Comparing methods with experiment: volume

Nd4Ni3O10 (P21/c): calculated: r2SCAN+U 11.92 Å³/atom | experiment: 11.81 Å³/atom (diffraction)
Na4FeO4 (P-1): calculated: a learned potential, on a structure that the potential relaxed and DFT didn't, by a learned potential, on a structure that it relaxed and DFT didn't 13.19 Å³/atom | experiment: 13.48 Å³/atom (diffraction)
alpha-Li7VN4: calculated: DFT (r2SCAN) 9.08 Å³/atom | experiment: 9.29 Å³/atom (diffraction)
CaB2O4 (Pbcn): calculated: PBE0 11.14 Å³/atom; r2SCANh 10.94 Å³/atom; hybrid DFT (HSE06) 11.15 Å³/atom; DFT (r2SCAN) 10.99 Å³/atom; DFT-PBEsol 10.93 Å³/atom | experiment: 10.98 Å³/atom (diffraction)
C2H5NO (R3c): calculated: r2SCAN+rVV10 8.66 Å³/atom | experiment: 9.65 Å³/atom (diffraction)
ThSn2 (Cmcm): calculated: DFT-PBE 28.56 Å³/atom; the RPA on the volume (on r2SCAN's orbitals) 27.61 Å³/atom; DFT (r2SCAN) 28.6 Å³/atom; r2SCAN+rVV10 28.17 Å³/atom | experiment: 27.79 Å³/atom (diffraction)
C6H6BrFeNO3S2 (P21/c): calculated: r2SCAN+rVV10 13.27 Å³/atom | experiment: 14.25 Å³/atom (150 K, diffraction)
RbSb(SO4)F2 (Pna21): calculated: DFT (r2SCAN) 16.14 Å³/atom | experiment: 15.97 Å³/atom (diffraction)